1. Zn₂Rh₄TiGe in P4/mmm, -1% biaxial strain in the (001) plane: PET-MAD-S 1.6 (machine-learned potential) energy relative to the unstrained cell 1.725 meV/atom, mean in-plane stress, positive in tension -1.936 GPa
2. ordered BaLaCuSe₁.₅S₁.₅ in Pm, +3% biaxial strain in the (001) plane: PBEsol+D3(BJ) calculated smallest direct gap 1.033 eV
3. Rb2LiCrI6 in P-3m1, -1.5% biaxial strain in the (0001) plane: DFT-HSE06 largest spin moment on one atom 3.157 μB
4. BiIn₂IrO₈ in Cmmm, +1.6% biaxial strain in the (001) plane: DFT-HSE06 calculated band gap 1.40 eV
5. RhSbS in Pmn2₁, +1.5% uniaxial strain along [100]: MACE-MPA-0 (machine-learned potential) energy relative to the unstrained cell 1.593 meV/atom, uniaxial stress, positive in tension 1.783 GPa
6. Hg₃BeS₄ in P4̄3m: GW (G0W0 from r²SCAN) calculated smallest direct gap 1.438 eV
7. Ru₂Co in Cmcm, on the lattice of CoNi2: DFT-r2SCAN density of states within about 0.2 eV of the Fermi level 0.930 states/eV per atom, shear modulus (Hill average) 286.4 GPa, Young's modulus (Hill average) 745.7 GPa, Poisson's ratio (Hill average) 0.302, longitudinal speed of sound in a polycrystal 8.601 km/s, transverse speed of sound in a polycrystal 4.582 km/s
8. Pb₃SSeTe in Imm2: BLYP formation energy -0.62 eV per atom
9. RhFe₄Cr in F4̄3m: vdW-DF2 (remark: doubtful) density of states within about 0.2 eV of the Fermi level 0.876 states/eV per atom, spin polarisation near the Fermi level 25.53 %, largest spin moment on one atom 1.902 μB, magnetocrystalline anisotropy (positive for an easy axis) 0.000 meV/atom, magnetocrystalline anisotropy per volume (positive for an easy axis) 0.000 MJ/m³, orbital moment of the most magnetic element 0.011 μB
10. YPo in P6₃/mmc: DFT-r2SCAN (remark: doubtful) mean Fermi velocity 4.031 10⁵ m/s
11. NbHfF₆ in Fm3̄m, +0.5% biaxial strain in the (111) plane: DFT-PBEsol density of states within about 0.2 eV of the Fermi level 1.222 states/eV per atom, energy relative to the unstrained cell -0.029 meV/atom, mean in-plane stress, positive in tension -0.025 GPa
12. WNb₂VSe₈ in Pmm2: r²SCAN+D3(BJ) volume 21.4 Å³ per atom
13. Al₂CuNi in P4/mmm: TM density of states within about 0.2 eV of the Fermi level 0.238 states/eV per atom, mean Fermi velocity 8.819 10⁵ m/s
14. C₁₂H₁₂Br₄CuN₂ in P1̄, +0.8% biaxial strain in the (100) plane: r²SCAN+rVV10 volume 12.0 Å³ per atom; vs lab value: unstrained C12H12Br4CuN2 (P-1): volume = 12.62 Å³/atom (120 K, diffraction)
15. CS₂ in Pnma: rVV10 (remark: without LO-TO splitting) highest zone-center phonon 1499 cm⁻¹; vs lab value: CS2 (Cmce): highest zone-centre phonon = 1530 cm⁻¹ (ATR infrared)
16. PbBaI in R3̄m: SevenNet-0+D3(BJ) (machine-learned potential) bulk modulus 16 GPa